First-principles data

Compound	Symmetry	Functional	Volume [A^3/atom]	measured
lead holmium sulfide PbHo2S4	Pnma	r2SCAN meta-GGA	24.4	-
bismuth gallium oxide (Bi$_{3}$GaO$_{6}$)	Cmc2$_{1}$, no. 36	r2SCAN meta-GGA	15.4	-
Sr$_{2}$ErRuO$_{6}$ double perovskite	-	r2SCAN meta-GGA	13.5	volume = 13.54 Å³/atom (diffraction)
A-type La$_{2}$O$_{3}$	-	r2SCAN meta-GGA	16.4	La2O3 (Ia-3): volume = 18.62 Å³/atom (diffraction)
Pb2CdO2Cl2	C2/m	r2SCAN+rVV10	21.4	-
ytterbium copper antimonide (YbCuSb$_{2}$)	P4/nmm, no. 129	r2SCAN meta-GGA	22.8	-
silver magnesium indium fluoride (Ag$_{2}$MgInF$_{7}$)	Imma, no. 74	r2SCAN meta-GGA	14.0	-
CsTbS2	R-3m	r2SCAN+rVV10	28.8	-
α-NaAlO$_{2}$	-	r2SCAN meta-GGA	9.4	-
Ba2(HF)3(AsF6)(BF4)2F	P63/mmc	r2SCAN meta-GGA	13.9	-
sodium manganese chloride (Na$_{2}$MnCl$_{4}$)	Pbam, no. 55	r2SCAN+U	22.6	volume = 22.66 Å³/atom (diffraction)
β-YF3-type SmF$_{3}$	-	r2SCAN meta-GGA	12.8	volume = 13.00 Å³/atom (diffraction)